Calculated properties

Calculations on WMo3S6Se2 (space group Cm) with GFN1-xTB (tight binding) (remark: doubtful: it relaxed to a cell whose proportions differ from the given one's by over 8%) yield an average volume per atom of 18.0 Å3/atom.

Calculations on InGaP2 (space group P3m1) (-1.2% biaxial strain in the (0001) plane) with PBEsol yield a lowest Γ-point phonon frequency excluding acoustic modes (imaginary reported as negative) of 59.69 cm^-1.

With PET-OMAD-S (machine-learned potential), we obtain for Ga2AlNAs2 (space group I-4m2) (remark: without LO-TO splitting) a maximum zone-center phonon frequency (no LO-TO splitting) of 451 cm^-1.

Calculations on CdMnSe2 (space group Pm) with PBEsol yield an average volume per atom of 25.8 Å3/atom.

With PBEsol+D3(BJ), we obtain for an isolated sheet of Sn2SbPCl2 (remark: doubtful: it includes the strain energy of another functional's geometry) a ΔHf of -0.21 eV/atom.

Calculations on Hf3Si3As8 (space group Imm2) with PBE yield an electronic DOS in a window of about ±0.4 eV centered on the Fermi energy of 0.395 states/eV per atom.

Calculations on In3GaPSb3 (space group Pmm2) (+3.6% uniaxial strain along [001]) with PET-MAD-S 1.6 (machine-learned potential) yield an average volume per atom of 31.3 Å3/atom.

With PBE, we obtain for FeB-type hafnium monosilicide (+1% uniaxial strain along [100]) a cell parameter a of 6.967 Å, a lattice parameter b of 3.776 Å, a lattice constant c of 5.237 Å, a mass density of 9.961 g/cm^3, an avg. NN distance rNN of 2.587 Å and a shortest center-to-vertex distance in the Hf coordination polyhedron of 2.707 Å. In experiments on HfSi (Pnma), a = 6.889, b = 3.772, c = 5.223 Å (diffraction, on the paper's own axes). In experiments on unstrained HfSi (FeB type, Pnma), the density is 10.27 g/cm³.

With MACE-MPA-0 (machine-learned potential), we obtain for NaAlTe2 (space group I4/mcm) a ΔHf of -0.71 eV/atom.

Calculations on beta-gallium nitride (-1.5% uniaxial strain along [111]) with r2SCAN+D3(BJ) yield a calculated energy band gap of 2.16 eV. In experiments on unstrained GaN (zincblende, F-43m), the band gap is 3.28 eV.

With PBEsol, we obtain for AlBN2 (space group P3m1) (-3% biaxial strain in the (0001) plane) a perpendicular strain ε⊥ along the (0001) normal of 1.037 %.

Calculations on Ni2AuIn3 (space group Cccm) (at 5 GPa) with PBE yield a calculated energy band gap of 0.00 eV.